Computed values

magnesium metaniobate (space group C2/m), fixed MgV2O6 cell by r²SCAN -> min. optical phonon freq. at Γ (imag. as negative) 113.0 cm⁻¹
Au2AgAl (space group P4/mmm) by GGA-PBEsol -> elastic constant C33 151.8 GPa, elastic constant C44 59.79 GPa, direction-averaged Drude plasma frequency 7.674 eV, ω_p (basal plane) 7.946 eV, c-axis Drude plasma frequency 7.101 eV, product of resistivity and electron mean free path, averaged over directions 10.33 10⁻¹⁶ Ω m²
cubic rubidium magnesium trichloride, (110) biaxial strain, ε = -1% by PBEsol+D3 (remark: without LO-TO splitting) -> top zone-centre optical mode 315 cm⁻¹
tellurobismuthite (dibismuth tritelluride) by HISS -> calculated band gap 0.98 eV; vs experiment: band gap 0.15 eV (300 K, optical absorption edge)
RbKAuAs (space group P21/m) by HSE -> calculated E_g^dir 1.607 eV
ordered Cd0.75Hg0.25S0.5Se0.5 (space group R3m), (10-10) biaxial strain, ε = +3% by PET-MAD-S 1.6 (machine-learned potential) -> elastic strain energy 10.72 meV per atom, average in-plane stress (tensile positive) 2.063 GPa
Na2ZrF6 (space group P-31m) by GGA-PBEsol -> V/N 14.1 Å3/atom; vs experiment: Na2ZrF6 (P21/c): volume 13.34 Å³/atom (diffraction)
RbScO2 (space group P63/mmc) by GGA-PBEsol -> total (electronic + ionic) dielectric constant 18.2
scandium digermanide (space group Cmcm), ε_[001] = +2.4%, uniaxial by GGA-PBEsol -> V/N 18.0 Å3/atom
TaPd5 (space group Cmmm), (010) biaxial strain, ε = +0.8% by GGA-PBEsol -> density of states within about 0.2 eV of the Fermi energy 0.524 states/eV per atom, elastic strain energy 1.471 meV per atom, average in-plane stress (tensile positive) 2.046 GPa
ordered GeI0.75Br1.25 (space group Cm) by rVV10 -> average electron effective mass 0.33 m_e
V4CrFe (space group P4/mmm) by r²SCAN -> density of states within about 0.2 eV of the Fermi energy 0.631 states/eV per atom
BaGeN2 (space group P4/nmm) by LDA -> V/N 14.9 Å3/atom
germanium disulphide (space group P3121) by optB88-vdW -> min. optical phonon freq. at Γ (imag. as negative) 56.31 cm⁻¹
RbHS (space group Cmcm) by GGA-PBEsol -> V/N 24.8 Å3/atom
PdAl2 (space group Fm-3m), (001) biaxial strain, ε_∥ = +3.6%, ε_⊥ = 0 by r²SCAN -> mean nearest-neighbor separation 2.618 angstrom, minimum first-shell distance around Pd 2.618 angstrom, largest Pd–ligand distance in the first coordination shell 2.618 angstrom
GaBNAs (space group P-6m2), (0001) biaxial strain, ε = -0.5% by LDA -> elastic strain energy 1.310 meV per atom, average in-plane stress (tensile positive) -2.754 GPa
MgSiO3 post-perovskite (space group Cmcm), +2% uniaxial strain along [010] by r²SCAN -> largest Si–ligand distance in the first coordination shell 1.810 angstrom, average strain perpendicular to the loading direction -0.217 %
Pd3Cu (space group P63/mmc) by HSE -> calculated band gap 0.00 eV
SrPb3O4 (space group I4mm) by LDA (remark: doubtful: it relaxed to a cell whose proportions differ from the given one's by over 8%) -> reciprocal of the direction-averaged inverse hole effective mass 0.790 m_e, Γ-point frequency of the computational cell's topmost phonon branch 440.4 cm⁻¹, ΔE_mix vs. P4/nmm PbO and P4/nmm SrO 7.642 meV per atom
Ti3Zn2Si (space group P4/mmm) by LAK -> calculated band gap 0.00 eV
Rh5Ir (space group P4/mmm) by GGA-PBEsol -> calculated band gap 0.00 eV
Ag3AuAl (space group Cm) by GGA-PBEsol -> mean Au–neighbor distance (12 nearest neighbors) 2.877 angstrom, mean Ag–neighbor distance (12 nearest neighbors) 2.890 angstrom
ordered Mg0.5Zn0.5S0.5Se0.5 (space group Cc) by r2SCAN+D3(BJ)-ATM (remark: doubtful: it includes the strain energy of another functional's geometry) -> ΔE_mix vs. I-42d Mg2SSe and I-42d Zn2SSe 11.16 meV per atom